Within HSE06, ScY$_5$As$_3$Te$_3$ in Cm, #8 is found to have a formation enthalpy of -1.71 eV/atom.
Within r2SCAN, Lu substituting for La in La2Fe2Al2C in C2/m (1 in 8) is found to have a substitution energy of 0.02 eV.
V$_3$CrPt$_4$ intermetallic in I4/mmm, #139 was studied in LDA, where its magnetic moment per atom equals 0.07 μB per atom.
Within HSE06, VGe$_3$O$_8$ in Immm, #71 is found to have a strong-absorption edge at α = 10 × 10⁴ cm⁻¹ of 4.886 eV, a spectral reflectance at 589 nm of 12.45 %, a refractive index at 589 nm of 2.090, an optical constant k at λ = 589 nm of 0.000, a refractive index at 193 nm of 1.999 and an optical constant k at λ = 193 nm of 0.718.
Within PBEsol, the (010) Al$_2$In$_3$P$_3$Sb$_2$ surface in Cm, #8 (8.4 Å film) is found to have a valence band maximum below the vacuum level of 5.17 eV.
ordered Ge$_{3.5}$Si$_{1.5}$C$_3$ in Cm, #8 was studied in r2SCAN, where its N(E) within ~0.4 eV of E$_F$ equals 0.061 states/eV per atom.
Within r2SCAN, the (100) facet of CaNi$_2$Ga$_2$ intermetallic in I4/mmm, #139 (4.1 Å film) is found to have a specific surface energy of 1.22 J/m^2.
Mo$_7$Ag intermetallic in C2/m, #12 was studied in HSE06, where its N(E) within ~0.4 eV of E$_F$ equals 0.502 states/eV per atom.
Within HSEsol, the (010) Sr$_4$O$_3$F$_2$ surface in C2/m, #12 (3.6 Å film) is found to have a conduction band minimum below the vacuum level of 0.99 eV.
A slab model of the (11-20) surface of palladium tin selenide (PdSnSe$_2$) (about 8 Å thick (on the ordered crystal's own axes), with Fe for the outermost Sn) was studied in PBEsol, where its mean nearest-neighbor separation equals 2.402 Å, its separation of the outermost nuclei along the surface normal equals 7.255 Å and its substituent–host NN distance in the slab equals 2.321 Å.
RuIr2Si2 in P-3m1 was studied in PBEsol, where its lowest optical phonon frequency at Γ (imaginary shown as negative) equals 123.0 cm⁻¹.
rubidium sodium mercury fluoride (Rb$_2$NaHgF$_6$) in I4/m, #87 was studied in HISS (remark: doubtful: the average over energy may be far from the value at the Fermi level itself, and can even change the other way), where its N(E) within ~0.4 eV of E$_F$ equals 0.275 states/eV per atom.
Within r2SCAN, Ti$_4$Nb$_3$Pt$_2$ intermetallic in P-3m1, #164 is found to have a N(E) within ~0.2 eV of E$_F$ of 0.573 states/eV per atom.
Within r2SCAN, phosphorus substituting for carbon (P$_{\mathrm{C}}$) (site 3 of 3) in titanium vanadium aluminum carbide (Ti$_3$VAl$_2$C$_2$) in P-3m1, #164 (8.33% P) is found to have a N(E) within ~0.4 eV of E$_F$ of 0.464 states/eV per atom.
Within PBEsol+SOC, mercury substituting for lithium (Hg$_{\mathrm{Li}}$) in LiSbF$_6$ in R-3, #148 (1 in 4) is found to have a net μ$_{spin}$ per cell of 0.925 Bohr magnetons, a maximum site-projected spin moment of 0.427 Bohr magnetons and a max. abs. orbital moment on a single atom of 0.001 Bohr magnetons.
Within r2SCAN, the (110) facet of TaPt intermetallic in P4/mmm, #123 (17.8 Å film) is found to have a N(E) within ~0.2 eV of E$_F$ of 0.632 states/eV per atom.
Within r2SCAN, the (110) facet of Ti$_4$IrAu intermetallic in P4/mmm, #123 (4.3 Å film) is found to have a specific surface energy of 2.09 J/m^2.
Within rev-vdW-DF2, the (11-20) SrHSBr surface in P6$_3$mc, #186 (7.0 Å film) is found to have a valence band maximum below the vacuum level of 5.43 eV.
A neutral Zn vacancy (6-fold site) in MgZn3Sn2O8 in C2/m (28-atom cell) was studied in r²SCAN+D3(BJ)-ATM, where its net μ$_{spin}$ per cell equals 2 Bohr magnetons and its maximum site-projected spin moment equals 0.238 Bohr magnetons.
Within r2SCAN, cadmium substituting for calcium (Cd$_{\mathrm{Ca}}$) in B1 CaO (1 in 16) is found to have a length of lattice vector a of 4.788 Å, an avg. dopant–NN distance (6 neighbors) of 2.410 Å and a ΔV/V (per-atom volumes) of -0.445 %.
Within N12, the (11-20) Y$_3$Sb$_2$Se surface in P-3m1, #164 (4.2 Å film) is found to have a work function φ of 3.03 eV.
Within r²SCAN+rVV10, Sr2PbO4-type SnCd$_2$O$_4$ is found to have a V/N of 12.5 Å³ per atom. As measured, it has a volume of 12.51 Å³/atom (diffraction).
A 2D sheet of tin selenide (SnSe$_2$) in R-3m, #166 (5 layers) was studied in MS-PBEl, where its theoretical minimum direct band gap equals 1.059 eV. Measurements on bulk SnSe2 (CdI2 type, P-3m1) find a smallest direct gap of 1.97 eV (single crystal, 77 K, allowed direct transitions, optical absorption edge).
Within PET-OMat-S+D3(BJ) (machine-learned potential), the (100) SnCdNaKS$_4$ surface in I-4, #82 (7.0 Å film) is found to have a specific surface energy of 0.41 J/m^2.